[DFT (PBE)] NbSiAs (100) surface in P4/nmm, no. 129, 10.5 Å film: average nearest-neighbour interatomic distance = 2.587 Å, distance between the top and bottom atomic planes of the slab = 8.748 Å, shortest interatomic distance = 2.447 Å
[DFT (PBEsol)] Ga2AlPAs2 in P3m1, (11-20) surface, 5.9 Å film: ionization potential = 5.26 eV
[HSEsol] GeBi2Te4 in R-3m, Sb substituting for Bi, 1 in 8: calculated largest energy gap near the Fermi level = 0.775 eV, calculated energy gap between occupied and unoccupied states = 0.775 eV; vs experiment: undoped GeBi2Te4 (R-3m): band gap = 0.2 eV
[DFT (PBE)] Zn2Pt in Fm-3m, no. 225, neutral H at an interstitial site, 24-atom cell, from the pure elements: E_form = 0.54 eV
[DFT (PBEsol)] ordered AlP0.5Sb0.5 (11-20) surface in P3m1, no. 156, 8.2 Å film: ionization potential = 5.14 eV
[LAK] Pb3CdZnSe5 in Cm (remark: doubtful: it includes the strain energy of another functional's geometry): formation energy = -0.64 eV atom⁻¹
[HSE06 hybrid DFT] monoclinic Y2O3 in C2/m, (100) surface, 18.2 Å film: calculated Eg^dir = 4.846 eV; vs experiment: bulk Y2O3 (cubic, Ia-3): band gap = 5.6 eV
[HSE06@PBE] ordered InSe0.5S0.5 in R3m, no. 160, freestanding sheet, 2 layers: calculated Eg^dir = 1.852 eV